1. HfSn4Se10 (P-3m1), S substituting for Se (site 2 of 5), 2.5% S: DD-r2SCANH computed largest E_g near the Fermi energy 1.500 eV, computed energy gap between occupied and unoccupied states 1.500 eV
2. SbAs3Te6 (P21/m): vdW-DF2 computed largest E_g near the Fermi energy 0.363 eV, computed energy gap between occupied and unoccupied states 0.363 eV
3. Mg₂SiO₄ (Cmc2₁): HSE06 computed largest E_g near the Fermi energy 6.795 eV, computed energy gap between occupied and unoccupied states 6.795 eV; vs measured: Mg2SiO4 (forsterite, Pnma): band gap 8.8 eV
4. InGaP2 (P-4m2): HSE06 (remark: doubtful: the cell may not be fully relaxed) computed largest E_g near the Fermi energy 1.880 eV, computed energy gap between occupied and unoccupied states 1.880 eV; vs measured: InGaP2 (phase not stated): band gap 1.86 eV (lattice-matched to GaAs; varies with ordering)
5. CsNa2H3 (Immm), Pb substituting for Na, 1 in 18: mBEEF computed largest E_g near the Fermi energy 1.352 eV, computed energy gap between occupied and unoccupied states 1.070 eV
6. K₂TeBr₆ (P2₁/c), chlorine substitutional on bromine (site 1 of 3), 8.33% Cl substitution: sX-LDA computed largest E_g near the Fermi energy 2.841 eV, computed energy gap between occupied and unoccupied states 2.841 eV; vs measured: undoped K2TeBr6 (P21/c): optical gap 2.17 eV (optical)
7. Ag₃AsSe₄ (Pmn2₁), bismuth substitutional on arsenic, 1 of 4 replaced: HSE06 computed largest E_g near the Fermi energy 0.885 eV, computed energy gap between occupied and unoccupied states 0.481 eV
8. HgMoO4 (C2/c), neutral Hg vacancy, 24-atom cell: HSE06 (remark: doubtful: the moment doesn't fit the electron count, so bands are partly filled on this k-mesh) computed largest E_g near the Fermi energy 2.194 eV, computed energy gap between occupied and unoccupied states 0.000 eV, total magnetic moment per cell 1.25 μB, max. atomic spin moment m_s 0.481 μB
9. La₃VAlS₇ (P6₃), neutral sulfur vacancy (site 1 of 3), calculated in a cell of 24 atoms: HSE06 (remark: not the ground state) computed largest E_g near the Fermi energy 1.907 eV, computed energy gap between occupied and unoccupied states 1.907 eV, total magnetic moment per cell 6 μB, max. atomic spin moment m_s 2.516 μB
10. MoO₃-II, palladium substitutional on molybdenum, 1 of 8 replaced: HSE12s computed largest E_g near the Fermi energy 2.834 eV, computed energy gap between occupied and unoccupied states 2.834 eV, total magnetic moment per cell 2 μB, max. atomic spin moment m_s 0.910 μB; vs measured: undoped MoO3 (Pnma): band gap 2.9 eV (direct)
11. ZrVO4F (C2/m): v2-sregTM computed largest E_g near the Fermi energy 2.929 eV, computed energy gap between occupied and unoccupied states 2.929 eV
12. hexagonal InGaO₃ (P6₃/mmc), rhodium substitutional on indium, 1 of 6 replaced: HSE06 computed largest E_g near the Fermi energy 2.448 eV, computed energy gap between occupied and unoccupied states 2.448 eV; vs measured: undoped InGaO3 (β-Ga2O3 type, C2/m): band gap 3.3 eV (approximate)
13. K₂ScTlCl₆ (R3): DSH computed largest E_g near the Fermi energy 7.139 eV, computed energy gap between occupied and unoccupied states 7.139 eV
14. Li₂TiF₆ (P4₂/mnm), oxygen substitutional on fluorine (site 1 of 2), 8.33% O substitution: PBEsol (remark: doubtful) computed largest E_g near the Fermi energy 2.667 eV
15. CsNaHgTe₂ (C2/m), neutral sodium vacancy, calculated in a cell of 30 atoms: HISS computed largest E_g near the Fermi energy 2.137 eV, total magnetic moment per cell 1 μB, max. atomic spin moment m_s 0.261 μB
16. SrGa₄O₇ (C2/c): HSE06 computed largest E_g near the Fermi energy 4.337 eV, computed energy gap between occupied and unoccupied states 4.337 eV